{"compound": "LaRuF7 (lanthanum ruthenium fluoride)", "space_group": "P-1, triclinic", "method": "r²SCAN+rVV10", "formation energy [eV per atom]": -3.1}
{"compound": "Na3HgBiO", "space_group": "Cmcm", "method": "r2SCAN", "density [g/cm³]": 6.20, "energy above competing phases [meV/atom]": 98, "cohesive energy [eV/atom]": 2.22, "states at Fermi level [per eV per atom]": 0.13}
{"compound": "manganese diselenide", "space_group": "Pnnm, orthorhombic", "method": "HSE06", "calculated band gap [eV]": 0.4}
{"compound": "CdSn2As2 (cadmium tin arsenide)", "space_group": "I41/amd, tetragonal", "method": "r²SCAN+rVV10", "shear modulus [GPa]": 19, "Young's modulus [GPa]": 51}
{"compound": "Zn2PdIrS5", "space_group": "Pm", "method": "r²SCAN+rVV10", "volume [Å³ per atom]": 18}
{"compound": "Ca3Sn", "space_group": "Pm-3m", "method": "PBEsol", "bulk modulus [GPa]": 32}
{"compound": "ZrFe2Cu", "space_group": "R3m", "method": "r2SCAN", "formation energy [eV per atom]": -0.1}
{"compound": "FeO", "space_group": "C2/c", "measured": "FeO (R-3m): volume 10.05 Å³/atom (10 K, diffraction)", "method": "r²SCAN+U", "volume [Å³ per atom]": 10}
{"compound": "Sr3MgAs6O18I2", "space_group": "R3", "method": "r²SCAN+rVV10", "volume [Å³ per atom]": 15}
{"compound": "CrNa4O12OsW2", "space_group": "P-1, triclinic", "method": "r²SCAN+U, by a search for non-collinear orders", "net moment with spins free to turn [μB per formula unit]": 0.00}
{"compound": "calcium fluoride", "space_group": "C2/m, monoclinic", "measured": "CaF2 (fluorite, Fm-3m): bulk modulus 83 GPa", "method": "r2SCAN", "bulk modulus [GPa]": 42}
{"compound": "Sc2TaS5 (scandium tantalum sulfide)", "space_group": "P63/mmc, hexagonal", "method": "r²SCAN+rVV10", "calculated band gap [eV]": 0.0}
{"compound": "IrMoO5 (iridium molybdenum oxide)", "space_group": "Cc, monoclinic", "method": "r²SCAN+rVV10", "density [g/cm³]": 7.76, "energy above competing phases [meV/atom]": 45, "cohesive energy [eV/atom]": 5.55, "states at Fermi level [per eV per atom]": 0.26}
{"compound": "TlCd2AuS4", "space_group": "I4/m", "method": "r2SCAN", "calculated band gap [eV]": 0.8}
{"compound": "Sc2Ag3Ge3", "space_group": "Imma", "method": "r2SCAN", "density [g/cm³]": 7.18, "energy above competing phases [meV/atom]": 46, "cohesive energy [eV/atom]": 3.94, "states at Fermi level [per eV per atom]": 0.42}
{"compound": "Nb3Ge5 (niobium germanide)", "space_group": "I4/mcm, tetragonal", "method": "r2SCAN", "density [g/cm³]": 7.76, "energy above competing phases [meV/atom]": 477, "cohesive energy [eV/atom]": 4.72, "states at Fermi level [per eV per atom]": 0.82}